How well do first-principles methods describe Sr3Ti2O5F4 (I4/mmm)?

Band gap. Calculations give 3.52 eV with GW (G0W0 from r2SCAN), 2.02 eV with r²SCAN and 3.09 eV with HSE06. In the lab it is 3.51 eV (powder, 295 K, diffuse reflectance).